Calculated properties

We ran SCAN on Al2PAs (P3m1) and found that its atomic volume is 21.6 Å³ per atom.
We ran PBE+D3(BJ) on SnSSe (Cm) (-0.8% biaxial strain in the (001) plane) (remark: doubtful) and found that its harmonic average of the effective mass of holes over crystal directions is 0.652 m_0.
When C1 In4 N3 (No. 221) is calculated with PBEsol, the density of states within about 0.2 eV of the Fermi energy is 0.326 states/eV per atom, the G_Hill is 93.90 GPa, the E_VRH is 237.4 GPa, the C11 is 273.1 GPa, the C12 is 114.9 GPa and the C44 is 105.3 GPa.
We ran PBEsol on Mg4 O8 Si1 Sn1 (No. 216) (remark: doubtful) and found that its harmonic average of the effective mass of holes over crystal directions is 3.746 m_0.
We ran MACE-MPA-0 (machine-learned potential) on In1 N2 Y1 (No. 166) and found that its lowest zone-center optical phonon frequency (negative if imaginary) is 90.14 cm^-1.
We ran PBE on defect chalcopyrite CdIn2Te4 (at the lattice parameters of CdGa2Te4) and found that its average distance from each atom to its closest neighbor is 2.806 Å and its ⟨d⟩ from the In site to its 4 NNs is 2.809 Å.
We ran PBEsol on ScTiN2 (P4/mmm) and found that its atomic volume is 10.2 Å³ per atom.
When As2 Mo1 O8 Si1 (No. 6) is calculated with HSE06@PBE, the calculated energy band gap is 3.15 eV.
When Ge1 Rb4 S4 (No. 215) ((001) biaxial strain, ε = -1.5%) is calculated with PBEsol (remark: doubtful), the harmonic average of the effective mass of holes over crystal directions is 5.251 m_0.
Experimentally, As1 K1 O2 (Pbcm) has a volume of 18.03 Å³/atom (diffraction). We ran MACE-MPA-0 (machine-learned potential) on As1 K1 O2 (No. 166) and found that its atomic volume is 14.7 Å³ per atom.
When Mg1 O4 Si1 Zn1 (No. 74) is calculated with PBEsol, the effective mass of electrons is 0.34 m_0.
When B3 AlP is calculated with MACE-MPA-0 (machine-learned potential), the G_Hill is 44.38 GPa, the E_VRH is 115.3 GPa, the C11 is 131.0 GPa, the C12 is 78.37 GPa, the C44 is 62.96 GPa and the ν_VRH is 0.300.
We ran RPBE on Ga4 Mn1 (No. 229) (remark: doubtful) and found that its density of states within about 0.4 eV of the Fermi energy is 0.337 states/eV per atom.
Experiment gives TaC (rock salt, Fm-3m) at ambient pressure a bulk modulus of 283 GPa (single crystal, from measured single-crystal elastic constants). When TaC (F-43m) (at 3 GPa) is calculated with SevenNet-0 (machine-learned potential), the bulk modulus B is 231 GPa.
When ordered AlTe0.5Se0.5 (No. 187) is calculated with LDA (remark: doubtful: it includes the strain energy of another functional's geometry), the heat of formation is -0.47 eV per atom.
When In2S3 (R-3c) is calculated with PET-OMat-S (machine-learned potential), the lowest zone-center optical phonon frequency (negative if imaginary) is 55.69 cm^-1.
Experiment gives SiC (cubic, F-43m) a smallest direct gap of 6.0 eV (300 K). When 4H-SiC is calculated with PBE, the calculated direct band gap is 3.347 eV.
When HfN (Fm-3m) (on the lattice of TiN) is calculated with r²SCAN, the average distance from each atom to its closest neighbor is 2.120 Å and the ⟨d⟩ from the Hf site to its 6 NNs is 2.120 Å.
When beta-CoAl is calculated with LDA, the density of states within about 0.2 eV of the Fermi energy is 0.413 states/eV per atom and the average vF is 2.969 10⁵ m/s.
We ran PBE on Ca1 Fe2 S4 (No. 141) (at 3 GPa) and found that its lattice parameter a is 6.510 Å, its lattice parameter c is 11.47 Å, its mass density is 3.827 g cm⁻³, its average distance from each atom to its closest neighbor is 2.356 Å, its d_min(S–first shell) is 2.316 Å and its largest S–ligand distance in the first coordination shell is 2.331 Å.
We ran PBE on spinel CdCr2S4 (No. 227) ((001) biaxial strain, ε = +2.25%) (remark: doubtful) and found that its harmonic average of the effective mass of holes over crystal directions is 1.946 m_0.
When GeZr2TiO8 (C2/m) is calculated with PBEsol, the heat of formation is -2.89 eV per atom.
We ran r²SCAN on KCaF3 fluoroperovskite (No. 221) and found that its ν_VRH is 0.283, its longitudinal wave velocity of the polycrystalline aggregate is 5.967 km s⁻¹, its transverse acoustic velocity vT in polycrystalline form is 3.282 km s⁻¹ and its Debye temperature (elastic) is 420.8 K.
When Al4 Ni1 Rh1 Ru2 (No. 166) (under uniaxial strain of -3% in the [0001] direction) is calculated with PBE, the average Poisson strain is 0.737 %.